Crystal	Symmetry	System	experiment	Theory	Remark	Result
ordered SnS1.75Se0.25	R3m	-0.75% axial strain in the [1-100] direction	-	PBE	-	mean electron mass 0.42 electron masses
Hf2MoCN2	P3m1	(0001) plane strained biaxially by -0.5%	-	PBEsol	-	volume 11.1 Å³ per atom
KLaTiNbO6	F-43m	+1.6% uniaxial deformation along [111], cell otherwise fixed	-	PBE	-	calculated band gap 0.00 eV
Ba2FeNbO6	P4/mmm	(001)-layered antiferromagnetic order	-	PBE	-	volume 13.7 Å³ per atom
ordered HgS0.5Se0.5	P3m1	-	-	TPSS	-	energy of formation -0.14 eV per atom
MgTiO3	C2/m	+4.5% biaxial strain in the (001) plane, other dimensions held	-	MACE-MPA-0+D3(BJ) (machine-learned potential)	-	energy relative to the unstrained cell 43.33 meV/atom; mean in-plane stress, positive in tension 12.59 GPa
Pb2Sn4SSe5	Cm	-1% axial strain in the [001] direction	-	r2SCAN	-	energy relative to the unstrained cell 0.314 meV/atom; uniaxial stress, positive in tension -0.291 GPa
NiAgCu2	R3m	-1% axial strain in the [0001] direction	-	PBE	-	lattice constant a 2.683 Å; lattice constant c 25.39 Å; density 9.243 g/cm³; mean distance to the nearest neighbour 2.551 Å; shortest distance from Ag to its first shell of neighbours 2.683 Å; longest distance from Ag to its first shell of neighbours 2.753 Å
TiSn2Si3O12	P2	(100) plane strained biaxially by -1%	-	rigid-ion Morse (force field)	-	volume 16.0 Å³ per atom
ordered Na0.5Li0.5S	P63/mmc	(0001) plane strained biaxially by +1.5%	-	PET-OMAD-S (machine-learned potential)	-	volume 19.5 Å³ per atom
LaHg2	P6/mmm	-3% biaxial strain in the (0001) plane	-	PBE	-	strain normal to the (0001) plane 4.098 %
In2AlNAs2	P3m1	-	-	MACE-MPA-0 (machine-learned potential)	-	volume 22.5 Å³ per atom
K4AlTaCl12	R-3m	(10-10) plane strained biaxially by +0.8%	-	MACE-MPA-0 (machine-learned potential)	doubtful: it relaxed to a cell whose proportions differ from the given one's by over 8%	volume 31.3 Å³ per atom
TeMoO6	P4/mbm	under 20 GPa	-	PBE	doubtful	hole mass (harmonic mean over directions) 1.919 m_e
In5Ga3Se6S2	P3m1	+1.6% axial strain in the [0001] direction	-	PBE+D3(BJ)	-	mean electron mass 0.11 electron masses
Mn6Cd2CN	P4/mmm	-	-	HSE06	-	largest spin moment on one atom 3.789 μB
LaAlGe	I41md	-	a = 4.339, c = 14.821 Å (tetragonal, ordered alpha-ThSi2 derivative, single crystal, 300 K, powder XRD)	PBE	-	lattice constant a 4.370 Å; lattice constant c 14.86 Å; density 5.583 g/cm³; mean distance to the nearest neighbour 2.753 Å
MgMnTe2	P-4m2	-1.2% axial strain in the [001] direction	-	PBE	-	volume 32.6 Å³ per atom
ordered Ge0.2Sn0.8S	I4/mmm	-	-	SevenNet-l3i5 (machine-learned potential)	-	lowest optical phonon at the zone centre (negative if imaginary) -115.2 cm⁻¹
clinopyroxene MgGeO3	C2/c	-	-	TPSS	-	hole mass (harmonic mean over directions) 2.117 m_e
Li2Mg3F8	R-3m	-	-	LDA+U	doubtful	hole mass (harmonic mean over directions) 3.760 m_e
WVC2	Pmm2	(001) plane strained biaxially by +3%	-	PBEsol	-	lattice constant a 2.843 Å; lattice constant b 2.940 Å; lattice constant c 4.828 Å; density 10.65 g/cm³; mean distance to the nearest neighbour 2.160 Å; shortest distance from C to its first shell of neighbours 2.154 Å
AlN	-	2D sheet	-	PBE	-	lowest optical phonon at the zone centre (negative if imaginary) 414.9 cm⁻¹
Al2PAs	R3m	-1.5% biaxial strain in the (0001) plane	-	PBEsol	-	lowest optical phonon at the zone centre (negative if imaginary) 83.18 cm⁻¹; mean electronic relative permittivity 8.852